DFT results

Task: estimate the DFT-r2SCAN result for Ca₂Ga₂O₅ [Ima2].
Answer: energy of formation -2.63 eV per atom

Q: What does DFT-r2SCAN give for a (101̄2)-oriented ZrAgZn surface [P6₃/mmc]?
A: The surface energy is 1.45 J/m².

In the lab, MgSiN2 (Pna21) shows a band gap of 5.6 eV (X-ray emission and absorption).
Q: What does DD-r2SCANH give for orthorhombic magnesium silicon nitride [Pna2₁]?
A: The calculated band gap is 6.60 eV.

Task: estimate the DFT-PBEsol result for a (102)-oriented BaZn₂Sb₂ surface [Pnma].
Answer: surface energy 0.53 J/m²

Task: estimate the Boltzmann equation in r2SCAN result for BaCuScS₃ [Cmcm].
Answer: share of the lattice thermal conductivity that is tunnelling between modes in r2SCAN at 300 K 5.78 %, ratio of the best direction's lattice thermal conductivity to the worst's at 300 K by the Boltzmann equation in r2SCAN 1.82, lattice thermal conductivity in its worst direction at 300 K by the Boltzmann equation in r2SCAN 2.37 W/(m K), mean width of the phonons, as a share of their frequency, in r2SCAN at 300 K 2.2 % and mean lattice thermal conductivity at 300 K by the Boltzmann equation in r2SCAN 3.16 W/(m K)

Q: What does DFT-HSE06 give for Cu₂MgSnTe₄ [I4̄2m]?
A: The calculated least direct gap is 0.99 eV, the calculated band gap with spin-orbit coupling is 0.76 eV, the density is 5.36 g/cm³ and the energy above competing phases is 1 meV/atom.

Task: estimate the phonons alone in r2SCAN, at 300 K result for Pd₄Se [P4̄2₁c].
Answer: mean free path of electrons at 300 K in r2SCAN, with any correction for spin-orbit coupling 4.7 nm and phonon-limited resistivity at 300 K 53.39 μΩ cm

Q: What does r2SCAN+U give for Fe₁₄O₁₅ [P1̄]?
A: The largest atomic moment is 3.94 μB, the magnetisation is 0.00 T and the lead of parallel spins over the best other order is -56 meV per magnetic atom.

Q: What does DFT-r2SCAN give for KLiZn3O4 [Cm]?
A: The energy of formation is -1.69 eV per atom.

Measurements on Ba2Zn2ClF7 (P21/m) find a volume of 15.92 Å³/atom (diffraction).
Q: What does DFT-r2SCAN give for Ba₂Zn₂ClF₇ [P2₁/m]?
A: The volume is 15.8 Å³ per atom.

Task: estimate the DFT-r2SCAN result for BiMg₂O₂(PO₄) [Pnma].
Answer: static permittivity 11.6

Task: estimate the DFT-HSE06 result for Cu₂ZnSiTe₃S [Cm].
Answer: calculated least direct gap 1.31 eV, density 5.38 g/cm³ and energy above competing phases 34 meV/atom